When FeCd26S27 in Fm-3m, No. 225 is calculated with DFT-r2SCAN (remark: doubtful: the moment doesn't fit the electron count, so bands are partly filled on this k-mesh), the calculated maximum bandgap in the neighbourhood of the Fermi energy is 0.756 eV and the calculated E_gap (HOMO-LUMO) is 0.000 eV.
We ran DFT-r2SCAN on a neutral scandium-on-strontium antisite in Sc2Sr2BaO6 in I4/mmm, No. 139 (33 atoms per supercell) (remark: doubtful) and found that its calculated maximum bandgap in the neighbourhood of the Fermi energy is 1.993 eV.
When Zn8Hg4InCd11S24 in P3m1, No. 156 is calculated with DFT-HSE06, the calculated maximum bandgap in the neighbourhood of the Fermi energy is 1.310 eV and the calculated E_gap (HOMO-LUMO) is 0.000 eV.
In the lab, undoped CaF2 (Fm-3m) shows a band gap of 12.0 eV (approximate value). When palladium substituting for calcium in CaF2 in Fm-3m, No. 225 (1/8 substitution) is calculated with B3LYP (remark: doubtful), the calculated maximum bandgap in the neighbourhood of the Fermi energy is 3.869 eV.
When AlGaMgO4 in Cm, No. 8 is calculated with mBJ, the calculated maximum bandgap in the neighbourhood of the Fermi energy is 5.605 eV and the calculated E_gap (HOMO-LUMO) is 5.605 eV.
We ran HSE06+D3(BJ) on a neutral aluminum vacancy (next to 4 S) in AlPS2Se2 in P222, No. 16 (24 atoms per supercell) and found that its calculated maximum bandgap in the neighbourhood of the Fermi energy is 1.527 eV, its calculated E_gap (HOMO-LUMO) is 1.527 eV, its total spin moment per cell is 1 μ_B and its largest atomic spin magnetic moment is 0.291 μ_B.
When lutetium substituting for lanthanum in BiLa3O6 in R-3, No. 148 (1/12 substitution) is calculated with DFT-HSE06, the calculated maximum bandgap in the neighbourhood of the Fermi energy is 3.780 eV and the calculated E_gap (HOMO-LUMO) is 3.780 eV.
We ran DFT-HSE06 on ruthenium substituting for iron in Ga3Fe in P42/mnm, No. 136 (1/8 substitution) and found that its calculated maximum bandgap in the neighbourhood of the Fermi energy is 0.836 eV and its calculated E_gap (HOMO-LUMO) is 0.836 eV.
When undoped Bi2Te2S (R-3m) is measured, the band gap is 0.22 eV (polycrystal, from the Seebeck coefficient against temperature). We ran DFT-HSE06 on antimony substituting for bismuth (3-fold site) in Bi2Te2S in P-1, No. 2 (1/12 substitution) and found that its calculated maximum bandgap in the neighbourhood of the Fermi energy is 0.810 eV and its calculated E_gap (HOMO-LUMO) is 0.810 eV.
We ran DFT-HSE06 on a neutral Si-on-Al antisite in KAlSiO4 in I-4 (28-atom cell) and found that its calculated maximum bandgap in the neighbourhood of the Fermi energy is 6.142 eV and its calculated E_gap (HOMO-LUMO) is 0.000 eV.
Experiment gives WSSe (P3m1) an optical gap of 1.9 eV (film, 1 layer, 0 K, photoluminescence). When WSSe in P-6m2, No. 187 is calculated with HSE06+D3(BJ), the calculated maximum bandgap in the neighbourhood of the Fermi energy is 1.154 eV and the calculated E_gap (HOMO-LUMO) is 1.154 eV.
We ran r2SCAN+rVV10 on iodine substituting for selenium (next to 3 Ge) in SnGeS2Se2 in P3m1, No. 156 (1/8 substitution) and found that its calculated maximum bandgap in the neighbourhood of the Fermi energy is 0.303 eV and its calculated E_gap (HOMO-LUMO) is 0.000 eV.